Within PET-OMAD-S (machine-learned potential), Al2AsSb (Pmn21, No. 31) (at p = 4.5 GPa) is found to have a volume per atom of 24.1 A^3/atom.

Cu2LiSbS4 (I-42m, No. 121) was studied in WC, where its volume per atom equals 19.8 A^3/atom.

InAuIrHf (F-43m, No. 216) was studied in HSE12s+SOC, where its volume per atom equals 18.0 A^3/atom.

Within LDA, Al3RhRu2 (Cmmm, No. 65) is found to have a volume per atom of 12.9 A^3/atom.

Within r2SCAN+SOC, Mo2GeSi3 (P4mm, No. 99) is found to have a volume per atom of 13.8 A^3/atom.

Within PBEsol, Al3Ta2 (Fdd2, No. 43) is found to have a volume per atom of 15.9 A^3/atom.

MgCa2N2 (C2/m, No. 12) (-0.5% (001) biaxial strain) was studied in LDA, where its volume per atom equals 16.5 A^3/atom.

K2PF5 (I4mm, No. 107) was studied in r²SCAN, where its volume per atom equals 16.2 A^3/atom.

SnMgPb2Te4 (P2/m, No. 10) was studied in r²SCAN, where its volume per atom equals 32.1 A^3/atom.

PbCu2GeCl6 (R-3, No. 148) was studied in r2SCAN+rVV10, where its volume per atom equals 24.9 A^3/atom.

Within HSE06, Pb5C4Ge (I-4m2, No. 119) (-0.5% (001) biaxial strain) is found to have a volume per atom of 20.7 A^3/atom.

SnGe3Si2N8 (R-3m, No. 166) was studied in r²SCAN, where its volume per atom equals 9.9 A^3/atom.

Within MACE-MPA-0+D3(BJ) (machine-learned potential), As2Se3 (C2/m, No. 12) (-1.5% [010] uniaxial strain) is found to have a volume per atom of 24.2 A^3/atom. In experiments on unstrained As2Se3 (C2/m), the volume is 23.13 Å³/atom (diffraction).

Within HSE12, AlGaSc2N4 (P4/mmm, No. 123) (at p = 4.5 GPa) is found to have a volume per atom of 10.0 A^3/atom.

AlGaSb2 (R3m, No. 160) (+1.2% (0001) biaxial strain) was studied in PET-MAD-S 1.6 (machine-learned potential), where its volume per atom equals 29.8 A^3/atom.

Sc2S (P-3m1, No. 164) was studied in AM05, where its volume per atom equals 20.1 A^3/atom.

ZnCdS2 (P-4m2, No. 115) was studied in PBEsol, where its volume per atom equals 21.8 A^3/atom.

InAu2Y2 (Cmmm, No. 65) was studied in LDA, where its volume per atom equals 22.0 A^3/atom.

1T-HfSe2 (P-3m1, No. 164) (-1% [0001] uniaxial strain) was studied in rev-vdW-DF2, where its volume per atom equals 24.6 A^3/atom.

L21 AlPd2Zr (+3% (001) biaxial strain) was studied in WC, where its volume per atom equals 16.6 A^3/atom.

AlMoW4 (P4/mmm, No. 123) was studied in PBEsol, where its volume per atom equals 15.5 A^3/atom.

PtN2O2 (R-3m, No. 166) was studied in r2SCAN+D3(BJ), where its volume per atom equals 13.4 A^3/atom.

Within HSE06, AuCuRb2C4 (Pmmm, No. 47) is found to have a volume per atom of 27.0 A^3/atom.

GeBiF5 (C2/c, No. 15) was studied in r²SCAN, where its volume per atom equals 18.8 A^3/atom.

Cu2BeSiSe4 (I-42m, No. 121) was studied in optPBE-vdW, where its volume per atom equals 20.6 A^3/atom.

Within HSE06, MgSbS2Br (C2/m, No. 12) is found to have a volume per atom of 23.9 A^3/atom.

Within LDA, anatase TiO2 (I41/amd) is found to have a volume per atom of 11.0 A^3/atom. In experiments on TiO2 (I41/amd), the volume is 12.01 Å³/atom (diffraction).

Within r²SCAN, InPd7 (I4/mmm, No. 139) (+3% [100] uniaxial strain) is found to have a volume per atom of 15.5 A^3/atom.

Within r2SCAN+rVV10, RuCaO4 (I41/a, No. 88) (+0.5% (001) biaxial strain) is found to have a volume per atom of 12.7 A^3/atom.

Mg3Cd3Se5Te (P3m1) was studied in vdW-DF2, where its volume per atom equals 31.1 A^3/atom.

Within MACE-MPA-0 (machine-learned potential), Al4RuMn3Mg4 (Immm, No. 71) is found to have a volume per atom of 18.8 A^3/atom.

InGaSTe (Pm) (+1% biaxial strain in the (001) plane) was studied in PBEsol, where its volume per atom equals 26.2 A^3/atom.